We ran r2SCAN+D3 on rock-salt NaCl in Fm-3m (remark: without LO-TO splitting) and found that its ω_max(Γ) is 185 cm^-1. In the lab, NaCl (Fm-3m) shows a highest zone-centre phonon of 164 cm⁻¹ (film, far-infrared transmission).
We ran MS2 on C15 NbCo₂ and found that its spin contribution to the Nb magnetic moment is 0.00 μB and its spin contribution to the Co magnetic moment is 1.05 μB.